Calculated properties

formula  space group  system  observed  functional  remark  result
trigonal SrCuO6I  P312, No. 149  +1.5% [1-100] uniaxial strain  -  PBEsol+SOC  -  maximum atom-resolved spin moment 0.870 μB; highest atom-resolved orbital moment mL in absolute value 0.073 μB
rhombohedral RuAuF6  R-3, No. 148  -  -  SOGGA  not the ground state  maximum atom-resolved spin moment 1.849 μB
monoclinic HfV2PtS8  C2/m, No. 12  at the lattice parameters of HfSn2PtS8  -  DFT-r2SCAN  -  maximum atom-resolved spin moment 1.171 μB
γ-Ni2SiO4  -  (111) biaxial strain, ε∥ = +3%, ε⊥ = 0  unstrained Ni2SiO4 (Pnma): ordered moment = 2.08 μB (for Ni, 2 K, neutron powder diffraction)  DFT-r2SCAN  -  maximum atom-resolved spin moment 1.693 μB; energy difference ΔE with respect to the unstrained lattice 25.40 meV/atom; direction-averaged in-plane stress σip (positive for tension) 13.68 GPa
triclinic MoN2F4  P-1, No. 2  -  -  N12-SX  -  maximum atom-resolved spin moment 1.737 μB
monoclinic PrGaSe2  Pm, No. 6  -  -  DFT-r2SCAN  -  maximum atom-resolved spin moment 1.919 μB
monoclinic Ca3VO4  P2/c, No. 13  -  -  DFT-r2SCAN  -  maximum atom-resolved spin moment 2.351 μB
monoclinic Mg2V2I3Br5  Cm, No. 8  -  -  SCAN0  not the ground state  maximum atom-resolved spin moment 2.696 μB
trigonal Mg3Mn3Se4Te2  P3m1, No. 156  -  -  AM05  not the ground state  maximum atom-resolved spin moment 4.355 μB
trigonal TiCrSi3C5  P3m1, No. 156  -  -  v2-sregTM  -  maximum atom-resolved spin moment 2.023 μB
triclinic NiWO4  P-1, No. 2  -  NiWO4 (P2/c): ordered moment = 2.25 μB (for Ni, by neutron diffraction, on a single crystal)  BEEF-vdW  not the ground state  maximum atom-resolved spin moment 1.566 μB
rhombohedral CdMoF6  R-3, No. 148  -  -  DFT-r2SCAN  -  maximum atom-resolved spin moment 1.281 μB